First-principles data

HgCd$_{4}$S$_{4}$Te (No. 44) by Stillinger-Weber (force field) => bulk modulus 58 GPa
BaSrCa2Sb2O (I4mm), -3.6% biaxial strain in the (001) plane, other dimensions held by PBEsol0 => lowest optical phonon at the zone centre (negative if imaginary) 67.85 cm⁻¹
LiInMn2Sn2 (Imma) by DFT-PBEsol (remark: doubtful) => spin polarisation near the Fermi level -10.59 %
3R-WS2 (R3m), +2.4% biaxial strain in the (0001) plane by GFN1-xTB (tight binding) (remark: doubtful: it relaxed to a cell whose proportions differ from the given one's by over 8%) => volume 17.6 Å³/atom [experiment: unstrained WS2 (R3m): volume = 17.74 Å³/atom (diffraction)]
Ir$_{6}$SiGe (No. 121), uniaxial [001] strain of +0.75% by DFT-HSE06 => density of states within about 0.2 eV of the Fermi level 0.430 states/eV per atom, energy relative to the unstrained cell 1.029 meV/atom, uniaxial stress, positive in tension 3.129 GPa
MgSrBa$_{2}$ (No. 216) by DFT-HSE06 => longitudinal speed of sound in a polycrystal 2.563 km/s, transverse speed of sound in a polycrystal 1.522 km/s, elastic Debye temperature 137.6 K
Ca$_{2}$Ba$_{2}$SiGeS$_{8}$ (No. 6) by evGW0@r²SCAN => calculated band gap 4.45 eV
TiZn5 (P2/m) by HISS => density of states within about 0.4 eV of the Fermi level 0.367 states/eV per atom
SnGaPdLa (No. 160) by PET-OMAD-S (machine-learned potential) => volume 22.6 Å³/atom
Si$_{2}$CGe (No. 42) by DFT-PBEsol (remark: without LO-TO splitting) => highest zone-center phonon 683 cm-1
VGaO$_{4}$ (No. 12) by WC => formation energy -2.21 eV/atom
TlLiS$_{2}$ (No. 115) by DFT-PBEsol => formation energy -0.64 eV/atom
In$_{2}$ZnCl$_{4}$ (No. 12) by r²SCAN+rVV10 => lowest optical phonon at the zone centre (negative if imaginary) 30.96 cm⁻¹
AlGa$_{2}$InP$_{2}$As$_{2}$ (No. 8) by DFT-HSE06 => volume 22.9 Å³/atom
Zr$_{4}$C$_{2}$AsSe (No. 187) by r²SCAN+SOC => volume 16.5 Å³/atom
GaZn$_{3}$AlSe$_{6}$ (No. 160) by r²SCAN+D3(BJ) (remark: without LO-TO splitting) => highest zone-center phonon 353 cm-1
GeSnS$_{2}$Se$_{2}$ (No. 8) by rVV10 => lowest optical phonon at the zone centre (negative if imaginary) 66.89 cm⁻¹
Ag2CdZn3Al2S8 (P1) by mBEEF => electron effective mass 0.24 m_e
ZrGeO$_{4}$ (No. 141) by optPBE-vdW => electron effective mass 0.58 m_e
trigonal HfMoSe₂Te₂ (P3̄m1), in the HfZrSe₂Te₂ lattice by r²SCAN+rVV10 => mean distance to the nearest neighbour 2.739 Å, mean distance from the Mo site to its 6 nearest neighbours 2.784 Å
HgCs$_{2}$ClBr$_{3}$ (No. 71), +1% biaxial (100) strain at constant perpendicular cell length by DD-r²SCANH => calculated band gap 3.44 eV
Ti$_{3}$N (No. 167) by vdW-DF3-opt2 => formation energy -1.08 eV/atom
YBr$_{2}$Cl (No. 1) by PET-OMat-S+D3(BJ) (machine-learned potential) => lowest optical phonon at the zone centre (negative if imaginary) 43.31 cm⁻¹
Al$_{2}$GaIn$_{5}$O$_{12}$ (No. 1), (100)-plane biaxial strain: +3% by DFT-r2SCAN => static dielectric constant 13.0